formula & space group & system & theory & remark & result & expt. \\
\hline
ordered Hf$_{0.5}$Zr$_{0.5}$Se$_{2}$ & - & two-dimensional structure, +3% biaxial strain in its plane & PBEsol & doubtful & effective mass of electrons 0.35 m_e & - \\
Ba2YNbO6 & Fm-3m & on the lattice of Ba2ScNbO6 & PBE & without LO-TO splitting & maximum zone-center phonon frequency (no LO-TO splitting) 853 cm-1 & unstrained Ba2YNbO6 (Fm-3m): highest zone-centre phonon = 806 cm⁻¹ (powder, Raman) \\
hcp cobalt & No. 194 & - & PBEsol & - & unit cell dimension a 2.455 Å; unit-cell edge length c 3.970 Å; calculated density 9.447 g/cm^3; average nearest-neighbor distance ⟨d$_{NN}$⟩ 2.439 Å; shortest Co–X distance (X any atom) 2.439 Å & a = 2.51, c = 4.09 Å (hcp, 298 K), density = 8862 kg/m³, or 8.862 g/cm³ (300 K) \\
Fe$_{2}$Co$_{3}$Ni intermetallic & No. 8 & - & EAM (force field) & - & lowest zone-center optical phonon frequency (negative if imaginary) 59.61 cm-1 & - \\